Calculated properties

r2SCAN gives MoP$_{2}$ in Cmc2$_{1}$ (shear strain of +6.75% between the [001] and [010] directions) (remark: doubtful) a resistivity ρ at 300 K of 38.9 uOhm cm. In experiments on unstrained MoP2 (orthorhombic Cmc21), the resistivity is 25.78 μΩ cm (single crystal, 300 K, four-probe resistivity).